First-principles data

In the lab, CaNb2O6 (Pbcn) shows a volume of 12.41 Å³/atom (diffraction). We ran optB86b-vdW on fersmite (calcium metaniobate) and found that its average volume per atom is 12.6 Å3/atom.

Experimentally, KLuW2O8 (C2/c) has a = 10.576, b = 10.214, c = 7.487 Å (single crystal, single-crystal X-ray diffraction, on the paper's own axes). When potassium lutetium tungstate (KLuW2O8) (space group C2/c, No. 15) is calculated with rVV10, the cell length a is 10.767 Å, the cell length b is 10.341 Å, the c-axis length is 7.564 Å and the lattice angle β is 130.94 deg.

We ran DFT (r2SCAN) on lithium perchlorate (LiClO4) (space group Pnma, No. 62) and found that its atomisation energy per atom is 2.97 eV per atom.

We ran revPBE on sodium manganese trifluoride (NaMnF3) (space group Pnma, No. 62) and found that its Mn spin moment is 4.21 μB.

When Laves phase CsBi2 (space group Fd-3m) is calculated with vdW-DF3-opt2, the average volume per atom is 37.9 Å3/atom.

When Pd3Pb (Pm-3m) is measured, the formation enthalpy is -118.4 kJ/mol (high-temperature direct synthesis calorimetry). When Pd3Pb (space group Pm-3m) is calculated with rev-vdW-DF2, the formation energy per atom is -0.28 eV per atom.

We ran BEEF-vdW on thorium sesquisulfide (Th2S3) (space group Pnma, No. 62) and found that its net magnetization is 0.00 μB per atom.

We ran r2SCANh on Na2WO4 (space group Fd-3m) and found that its calculated Eg (direct) is 6.67 eV.

When chalcopyrite manganese germanium diarsenide is calculated with revTPSS, the average volume per atom is 23.0 Å3/atom.

In experiments on LiTaO3 (R3c), a = 5.154, c = 13.783 Å (single crystal). We ran SCAN on ferroelectric LiTaO3 (space group R3c) and found that its cell length a is 5.121 Å and its c-axis length is 13.779 Å.

Measurements on PdSe2 (Pbca) find a = 5.741, b = 5.866, c = 7.691 Å (powder, on the paper's own axes). We ran r2SCANh on orthorhombic PdSe2 (space group Pbca) and found that its cell length a is 5.730 Å, its cell length b is 5.876 Å and its c-axis length is 8.293 Å.

Measurements on Na2Te (Fm-3m) find a volume of 32.60 Å³/atom (diffraction). When antifluorite sodium telluride is calculated with vdW-DF-cx, the average volume per atom is 32.7 Å3/atom.

We ran DFT (LDA) on SrHI3O9 (space group P21/c, No. 14) and found that its average volume per atom is 13.5 Å3/atom.

Experimentally, Tl4PbTe3 (I4/mcm) has a = 8.856 Å (tetragonal). When Tl4PbTe3 (space group I4/mcm) is calculated with DFT (LDA), the cell length a is 8.638 Å and the c-axis length is 12.847 Å.

Experimentally, Li2CdGeS4 (Pmn21) has a = 7.737, b = 6.85, c = 6.369 Å (296 K, diffraction, on the paper's own axes). We ran revPBE on Li2CdGeS4 (space group Pmn21) and found that its cell length a is 7.916 Å, its cell length b is 7.010 Å and its c-axis length is 6.529 Å.

We ran HSEsol, Reuss's bound, as under hydrostatic pressure on KAl3(SO4)2(OH)6 (space group R-3m, No. 166) and found that its K0 is 56 GPa.